Simulation summary

| crystal | symmetry | system | functional | remark | result | experiment |
|---|---|---|---|---|---|---|
| CsBSe₃(221̄) surface | P2₁/c | - | r2SCAN | - | γ_surf 0.16 J m-2 | - |
| Cs2Ti4O9 | C2/m | start: r²SCAN | G0W0 from r2SCAN | - | lowest direct QP gap from one-shot GW starting from r2SCAN 5.30 eV; minimum direct gap minus fundamental gap from G0W0 on top of r2SCAN 0.00 eV | - |
| Fe₃GaAl₂ | P4/mmm | - | r2SCAN | - | cell volume per atom 12.8 Å^3/atom | - |
| HfVGe(110) surface | I4/mmm | - | r2SCAN | - | WF 4.07 eV | - |
| Ag2ZnGeTe4 | I-4 | - | the study of doping limits (r2SCAN, against HSE06's band edges) | - | n-type Fermi-level limit below EC 0.209 eV; p-type Fermi level limit above Ev -0.13 eV | - |
| K3GaTe3 | P21/c | - | DD-r2SCANH with spin-orbit coupling | - | minimum direct energy gap less the fundamental gap with the dielectric-dependent hybrid DD-r²SCANH 0.00 eV | - |
| K₂ThTe₃(101̄) surface | C2/m | - | r2SCAN | - | valence band maximum below the vacuum level 4.93 eV | - |
| ZnHf3N2 | P63/mmc | - | r2SCAN | - | formation enthalpy -1.32 eV/atom | - |
| Mg₂PtCu₃(011̄5) surface | R3̄m | - | r2SCAN | - | γ_surf 1.54 J m-2 | - |
| Aurivillius-phase SrBi₂Nb₂O₉(110) surface | Cmc2₁ | - | r2SCAN | - | γ_surf 0.91 J m-2 | - |
| Sr₂Rh₃Zn(0001) surface | R3̄m | - | r2SCAN | - | WF 2.12 eV | - |
| Zr8BC7 | Fm-3m | no spin | r2SCAN | - | calculated density 6.46 g/cm3; cohesive energy (E_coh) 7.48 eV/atom; density of states at the Fermi energy 0.182 per eV per atom | - |
| LaAg₂Cd(211) surface | Fm3̄m | - | r2SCAN | - | WF 3.22 eV | - |
| La₃Bi₂Te | Immm | - | r2SCAN | - | formation enthalpy -1.51 eV/atom | - |
| InB3O6 | Ibam | - | HSE06 | - | magnetization M 0.00 Bohr magnetons per atom | - |
| Li₂CaGeO₄ | I4̄2m | - | r2SCAN+rVV10 | - | cell volume per atom 10.7 Å^3/atom | volume = 10.89 Å³/atom (diffraction) |
| DyPt₂In | P6₃/mmc | neutral indium vacancy (V_In) | PBEsol | 4f moments left out | ΔM_tot per vacancy 0.00 μB | - |
| LiMnTiO4 | P4322 | - | r2SCAN+U | - | formation enthalpy -2.64 eV/atom | - |
| scheelite-type KTcO₄(001) surface | - | - | r2SCAN+rVV10 | about 1.1 eV less on a face of like energy | electron affinity (semilocal DFT) 4.27 eV; ionization potential (semilocal DFT) 7.93 eV | - |
| In₂Te₂Se | Cc | - | r2SCAN+rVV10 | - | calculated lowest direct bandgap 1.30 eV | - |
| polydymite (Ni₃S₄) | - | - | r2SCAN+rVV10 | - | K0 111 GPa | - |
| Sn2O3 | P21/c | interstitial H | the study of a defect in DD-RSH-CAM (with r2SCAN+rVV10's lattice and size correction) | - | donor ionisation energy EC − ED calculated with DD-RSH-CAM 0.62 eV; defect acceptor level above the VBM (DD-RSH-CAM) 2.39 eV; DD-RSH-CAM energy separation between the deepest defect level and the nearer of the VBM and CBM 0.62 eV; ΔE_form(H_i, q = +1, EF = E_VBM) from DD-RSH-CAM with a H₂(g) reservoir -0.65 eV | - |
| Ti₆Fe₇Al₁₆ | Fm3̄m | - | r2SCAN | - | maximum local magnetic moment 2.12 μB; Js 0.09 T; magnitude of the spin polarisation of the Fermi-level density of states 4 %; energy of the lowest non-ferromagnetic order relative to the ferromagnetic state -84 meV per magnetic atom | - |
| TaNb₂W₂ | Cmcm | copper dissolved at low concentration | r2SCAN | - | enthalpy of solution of Cu 0.51 eV; ΔH_sol(Cu) at saturation 0.53 eV; misfit volume of Cu -2.6 Å³; ΔH_sol(saturation) − ΔH_sol(elemental reference) 0.03 eV | - |
| YAg₆Zn₆ | Immm | - | r2SCAN | - | E_ads(H₂O) − E_ads(NH₃) (r2SCAN) 0.216 eV | - |
| ordered Mg₀.₆Hg₀.₄Se(001) surface | I4̄m2 | - | r2SCAN+rVV10 | - | electron affinity (semilocal DFT) 4.71 eV; ionization potential (semilocal DFT) 5.68 eV | - |
| Hf₂CN | R3̄m | - | PBEsol | - | cell volume per atom 11.8 Å^3/atom | - |
| LaCrTeO₆ | P3̄1c | neutral oxygen vacancy (V_O), O-rich chemical potentials | r2SCAN+U | - | ΔEf 3.72 eV | - |
| ScTeI | Pmmn | - | HSE06 | - | calculated energy gap 1.32 eV | - |
| MgIn₂Te₄ | I4̄ | - | HSE06+D3 | - | calculated lowest direct bandgap 2.06 eV; calculated Eg^SOC 1.75 eV; calculated density 5.45 g/cm3; E_compound − E_competing phases 3 meV atom⁻¹ | MgIn2Te4 (β-Cu2HgI4 type, I-42m): density = 5.39 g/cm³ |
| BiVO₄ | Pbcn | - | r2SCAN | - | r2SCAN high-frequency relative permittivity 5.66 | - |
| CoAl₇Si₈O₂₈(110) surface | P1 | - | r2SCAN | - | γ_surf 1.32 J m-2 | - |